Calculated properties

K2Li2ZrSe4 (space group C222) | PBEsol | polycrystalline transverse sound velocity 1.457 km s⁻¹ | Debye temperature from elastic constants 160.5 K
alpha-RbN<sub>3</sub> (space group I4/mcm) | optPBE-vdW | cell volume per atom 19.0 Å^3/atom
Zr2PdSi2 (space group Immm) | HISS | DOS near E<sub>F</sub> (about ±0.2 eV) 0.420 states/eV per atom
tetragonal CdLiCsSe<sub>2</sub> (space group I-4m2) | PBEsol (remark: without LO-TO splitting) | highest Γ-point phonon frequency 303 cm⁻¹
tetragonal AlGa<sub>2</sub>BAs<sub>4</sub> (space group P-42m) | HSE06 (remark: without LO-TO splitting) | highest Γ-point phonon frequency 542 cm⁻¹
tetragonal RhFeHf<sub>2</sub> (space group P4/mmm) | r2SCAN | ρ 13.02 g/cm3 | mean nearest-neighbour distance 2.756 Å | lattice parameter a 3.195 Å | unit-cell parameter c 6.443 Å | average Fe-site bond length (8 nearest neighbors) 2.736 Å
rhombohedral FeV<sub>3</sub>Ti<sub>2</sub> (space group R-3m) | MACE-MPA-0 (machine-learned potential) (remark: doubtful: it relaxed to a cell whose proportions differ from the given one's by over 8%) | bulk modulus K 151 GPa
Ba3HfZrSnO9 (space group P3m1) | r2SCAN | electron effective mass m* 0.83 m₀
trigonal CoCs<sub>2</sub>S<sub>2</sub>F (space group P-3m1), ε_[0001] = +0.75%, uniaxial | PBEsol (remark: doubtful) | total (electronic + ionic) dielectric constant 13.8
chalcopyrite MgSiN2 (space group I-42d) | HISS | theoretical direct band gap 5.674 eV [observed: MgSiN2 (Pna21): smallest direct gap = 6.35 eV (film, optical transmittance)]
orthorhombic SnGa<sub>2</sub>ZnN<sub>4</sub> (space group Pmm2) | r2SCAN | cell volume per atom 12.4 Å^3/atom
rhombohedral Ga<sub>2</sub>Mg<sub>3</sub>O<sub>6</sub> (space group R3m) | WC | electron effective mass m* 0.28 m₀
BeZnGe2As4 (space group I-4), +2.25% shear strain between [100] and [001] | WC | theoretical electronic band gap 0.47 eV
monoclinic CuCN<sub>2</sub> (space group P2<sub>1</sub>/c) | r2SCAN+rVV10 | cell volume per atom 10.0 Å^3/atom [observed: CuCN2 (Cmcm): volume = 10.86 Å³/atom (diffraction)]
hexagonal InFe (space group P6/mmm) | SCAN+rVV10 | ΔH<sub>f</sub> 0.03 eV atom⁻¹
Co2FeAl (space group Fm-3m), -3% biaxial strain in the (001) plane | HSE06 | DOS near E<sub>F</sub> (about ±0.2 eV) 0.188 states/eV per atom | DOS spin polarization near E<sub>F</sub> 50.88 % | largest atomic spin magnetic moment 3.148 Bohr magnetons | total energy per atom referenced to zero strain 18.37 meV/atom | average in-plane stress (tensile positive) -9.696 GPa [observed: CoFe0.5Al0.5 (Pm-3m): ordered moment = 2.68 μB (film, 10 nm, for Fe, 300 K, XMCD sum rules)]